Calculated properties

1. trigonal Co₂PtSi₆ (P3̄m1), cell parameters taken from Co₂NiSi₆: PBEsol DOS within ~0.2 eV of E_F 0.226 states/eV per atom
2. WVC2 (Pmm2), +2% biaxial strain in the (001) plane: PBEsol DOS within ~0.2 eV of E_F 0.740 states/eV per atom, Fermi velocity averaged over the Fermi surface 3.034 10⁵ m/s, total energy per atom referenced to zero strain 16.52 meV per atom, average in-plane stress (σ_xx + σ_yy)/2 (tensile > 0) 13.78 GPa
3. Hf2VMoSi4 (Pmmm): revPBE DOS within ~0.2 eV of E_F 0.810 states/eV per atom
4. monoclinic Nb₂TaPdSi₄ (Pm): rev-vdW-DF2 DOS within ~0.2 eV of E_F 0.434 states/eV per atom
5. MnP-type NiSi (Pnma), +1% biaxial strain in the (001) plane: PBE DOS within ~0.2 eV of E_F 0.275 states/eV per atom, total energy per atom referenced to zero strain 1.897 meV per atom, average in-plane stress (σ_xx + σ_yy)/2 (tensile > 0) 2.660 GPa
6. WVSe₃Te, sheet, cell parameters taken from WMoSe₃Te: PBE DOS within ~0.2 eV of E_F 0.449 states/eV per atom, electron spin polarization in an energy window around E_F -23.23 %, largest atomic spin magnetic moment 0.679 Bohr magnetons
7. cubic Ni (Fm3̄m): LDA (VWN) DOS within ~0.2 eV of E_F 1.697 states/eV per atom, Fermi velocity averaged over the Fermi surface 2.816 10⁵ m/s, electron spin polarization in an energy window around E_F -78.82 %, largest atomic spin magnetic moment 0.605 Bohr magnetons; vs measured: ordered moment 0.6 μB (fcc, for Ni, 0 K, neutron diffraction)
8. tetragonal TaNi (P4/nmm), pressurized to 7.5 GPa: PBE DOS within ~0.2 eV of E_F 0.536 states/eV per atom, Fermi velocity averaged over the Fermi surface 4.573 10⁵ m/s
9. trigonal Ni₂Al₃ (P3̄m1), cell parameters taken from Pt₂Al₃: PW91 DOS within ~0.2 eV of E_F 0.300 states/eV per atom
10. CrB-type HfAl: r2SCAN DOS within ~0.2 eV of E_F 0.503 states/eV per atom, Fermi velocity averaged over the Fermi surface 5.372 10⁵ m/s, m.p. 1876 K; vs measured: melting point 2073 K (congruent melting point from the assessed Al-Hf phase diagram)
11. rhombohedral Hg₂BiCl (R3m): SCAN DOS within ~0.2 eV of E_F 0.190 states/eV per atom, Fermi velocity averaged over the Fermi surface 3.371 10⁵ m/s
12. A15 V3Ga (Pm-3n): r2SCAN DOS within ~0.2 eV of E_F 1.719 states/eV per atom
13. PbSiCSn (R3m), on the lattice of GeSiCSn: r2SCAN+rVV10 DOS within ~0.2 eV of E_F 0.306 states/eV per atom
14. hexagonal NbTiS₄ (P6̄m2), [112̄0]–[11̄00] shear strain: +1.12%: r2SCAN+rVV10 DOS within ~0.2 eV of E_F 0.481 states/eV per atom
15. tetragonal LiAg₆Cd (P4/mmm): PBE DOS within ~0.2 eV of E_F 0.289 states/eV per atom
16. PtPdSi (Pm), +2.25% biaxial strain in the (001) plane: LDA DOS within ~0.2 eV of E_F 0.213 states/eV per atom